First-principles data

D022 VNi₃ / DFT-PBEsol / volume 10.8 Å³/atom; vs expt.: volume = 11.31 Å³/atom (diffraction)
Ca2SSe in R-3m, +1.5% biaxial strain in the (0001) plane / WC / volume 24.3 Å³/atom
silver cadmium vanadium telluride (Ag₂CdVTe₄) in I4̄2m, #121 / SevenNet-0 (machine-learned potential) / volume 32.7 Å³/atom
BaAl2O4 in C2, -1.2% uniaxial strain along [001] / PET-OMat-S (machine-learned potential) / volume 15.3 Å³/atom; vs expt.: unstrained BaAl2O4 (P6322): volume = 14.88 Å³/atom (diffraction)
Hf2Ti2CN in Pm / DFT (LDA) / volume 13.7 Å³/atom
ReRh2 in Cmcm, +1% biaxial strain in the (010) plane / DFT-r2SCAN / volume 14.1 Å³/atom
antiperovskite Sc3InN in Pm-3m, -3.6% uniaxial strain along [110] / r2SCAN+SOC / volume 17.3 Å³/atom; vs expt.: unstrained Sc3InN (Pm-3m): volume = 17.60 Å³/atom (diffraction)
L21 TiNi₂Ga / WC / volume 12.4 Å³/atom; vs expt.: volume = 12.71 Å³/atom (diffraction)
Cs2NiPdCoS4 in C2/m / DFT-r2SCAN / volume 25.4 Å³/atom
Na₂ScBO₄ in I4̄, #82 / DFT-PBEsol / volume 11.8 Å³/atom
lithium strontium selenide (Li₂SrSe₂) in P3̄m1, #164 / DFT-r2SCAN / volume 23.2 Å³/atom
SrPb5Te6 in C2/m, at 1.5 GPa / DFT-PBEsol / volume 32.9 Å³/atom
ordered MgZn₀.₅Cd₀.₅SnO₄ in Imm2, #44 / PBE0 / volume 12.1 Å³/atom
ordered Sc₀.₂₅In₀.₅Al₀.₂₅N in R3m, #160, under biaxial strain of +2% in the (0001) plane / DFT-PBEsol / volume 11.5 Å³/atom
ordered Hf₀.₅Zr₀.₂₅Ti₀.₂₅N in Pmmm, #47 / DFT-PBEsol / volume 11.0 Å³/atom
silver copper vanadium oxide (AgCuV₂O₄) in P6̄m2, #187 / DFT-HSE06 (remark: doubtful: it relaxed to a cell whose proportions differ from the given one's by over 8%) / volume 11.9 Å³/atom
intermetallic Zr₄NiCo in I422, #97 / HISS+SOC / volume 18.3 Å³/atom
rubidium lithium selenide (RbLiSe) in P4/nmm, #129 / SCAN / volume 26.4 Å³/atom
ordered Cd₀.₂Zn₀.₈Se in R3m, #160, under biaxial strain of -0.75% in the (0001) plane / r2SCAN+D3(BJ) / volume 23.3 Å³/atom
Bi₄SOSe₂Cl₄ in Cm, #8, +3% uniaxial deformation along [001] / rVV10 / volume 27.4 Å³/atom
SrPt2Al in R-3m / r2SCAN+SOC / volume 22.0 Å³/atom
intermetallic Cu₂NiCo in P4/mmm, #123 / r2SCAN-L / volume 11.4 Å³/atom
beryllium lead antimonide (BePbSb₂) in I4̄2d, #122 / DFT-PBEsol / volume 28.6 Å³/atom
Sr2NbO4 in I4/mmm, +2% uniaxial strain along [110] / DFT-HSE06 / volume 14.6 Å³/atom